{"compound": "Al₅Co₂Ru₃", "space_group": "P2/m", "method": "PBEsol", "atomic volume [Å³/atom]": 12.5}
{"compound": "NiV", "space_group": "P4/mmm", "system": "uniaxially strained by -0.5% along [001]", "method": "TM", "atomic volume [Å³/atom]": 11.6}
{"compound": "YCrRh6", "space_group": "P4/mmm", "method": "PBEsol", "atomic volume [Å³/atom]": 14.4}
{"compound": "AlSc₂YN₄", "space_group": "Cm", "method": "PBEsol", "atomic volume [Å³/atom]": 11.4}
{"compound": "SnRb₂H₅F", "space_group": "I4mm", "method": "PBEsol", "atomic volume [Å³/atom]": 16.9}
{"compound": "Ga₃In₂P₄Sb", "space_group": "Cm", "system": "uniaxially strained by +1.2% along [010]", "method": "PET-OMat-S (machine-learned potential)", "atomic volume [Å³/atom]": 24.7}
{"compound": "PdTl2F5", "space_group": "P4/mmm", "method": "PBEsol", "atomic volume [Å³/atom]": 18.8}
{"compound": "LiNbO3-type ZnGeO3", "space_group": "R3c", "system": "-2.4% biaxial strain in the (11-20) plane", "method": "r²SCAN", "atomic volume [Å³/atom]": 9.2}
{"compound": "Hg₂Cd₄SeTe₅", "space_group": "Cm", "system": "pressure: 1 GPa", "method": "PBEsol", "atomic volume [Å³/atom]": 32.6}
{"compound": "GaNiIrLi", "space_group": "F4̄3m", "method": "HSEsol", "atomic volume [Å³/atom]": 11.8}
{"compound": "C14H24Sn2", "space_group": "C2/m", "method": "rVV10", "atomic volume [Å³/atom]": 10.7}
{"compound": "Ta2W3", "space_group": "R-3m", "system": "-3% uniaxial strain along [0001]", "method": "r2SCAN-L", "atomic volume [Å³/atom]": 16.6}
{"compound": "GaAuF₅", "space_group": "P4/n", "method": "r2SCAN+D3(BJ)", "atomic volume [Å³/atom]": 14.2}
{"compound": "Zn₂Pu", "space_group": "Fd3̄m", "method": "LDA", "atomic volume [Å³/atom]": 17.0, "experiment": "volume 19.47 Å³/atom (diffraction)"}
{"compound": "AuZnNi₈Sc₂", "space_group": "P4̄m2", "method": "PBEsol", "atomic volume [Å³/atom]": 12.5}
{"compound": "HfLiRbF₆", "space_group": "P312", "method": "r²SCAN", "atomic volume [Å³/atom]": 16.8}
{"compound": "GdBiSO2", "space_group": "Cm", "method": "SevenNet-l3i5 (machine-learned potential)", "atomic volume [Å³/atom]": 20.6}
{"compound": "BiPdSe", "space_group": "P2₁3", "method": "PBEsol", "atomic volume [Å³/atom]": 22.1}
{"compound": "C₂₀H₁₄N₂O₂", "space_group": "P1̄", "method": "rVV10", "atomic volume [Å³/atom]": 9.2, "experiment": "volume 9.74 Å³/atom (293 K, diffraction)"}
{"compound": "rock-salt PbTe", "method": "PET-MAD-S 1.6 (machine-learned potential)", "atomic volume [Å³/atom]": 35.1, "experiment": "volume 33.60 Å³/atom (diffraction)"}
{"compound": "Sn₅Al₂Ti₄Ge", "space_group": "Cm", "method": "PET-OMat-S (machine-learned potential)", "atomic volume [Å³/atom]": 19.5}
{"compound": "Ni₇Nb₆", "space_group": "R3̄m", "method": "PBEsol", "atomic volume [Å³/atom]": 13.4}
{"compound": "scheelite-type MoSrO₄", "space_group": "I4₁/a", "system": "pressure: 4 GPa", "method": "r²SCAN", "atomic volume [Å³/atom]": 14.0, "experiment": "MoSrO4 (I41/a) at ambient pressure: volume 14.55 Å³/atom (diffraction)"}
{"compound": "Cu₂SiP₂", "space_group": "I4̄2d", "method": "PET-OMAD-S (machine-learned potential)", "atomic volume [Å³/atom]": 15.4}
{"compound": "Zr₆N₆TeS₂", "space_group": "P3̄1m", "method": "PBEsol", "atomic volume [Å³/atom]": 15.0}
{"compound": "Co₂CaAs₂", "space_group": "I4/mmm", "method": "HSE03", "atomic volume [Å³/atom]": 16.1}
{"compound": "SO3", "space_group": "R-3c", "method": "r²SCAN", "atomic volume [Å³/atom]": 7.7, "experiment": "SO3 (Pna21): volume 14.49 Å³/atom (diffraction)"}
{"compound": "Al₂ZnCu₃", "space_group": "Imma", "method": "PET-MAD-S 1.6 (machine-learned potential)", "atomic volume [Å³/atom]": 12.7}
{"compound": "InPbCsBr₅Cl", "space_group": "P1", "system": "pressure: 1.5 GPa", "method": "MACE-MPA-0 (machine-learned potential)", "atomic volume [Å³/atom]": 33.3}
{"compound": "ordered In₀.₄Ga₀.₆N", "space_group": "R3m", "system": "uniaxially strained by +0.5% along [112̄0]", "method": "PET-MAD-S 1.6 (machine-learned potential)", "atomic volume [Å³/atom]": 13.1}
{"compound": "RuLa₃Mg", "space_group": "Pm3̄m", "method": "HSE06", "atomic volume [Å³/atom]": 34.0}
{"compound": "Al₂Mo₃C", "space_group": "P4₁32", "method": "PET-MAD-S 1.6 (machine-learned potential)", "atomic volume [Å³/atom]": 13.3}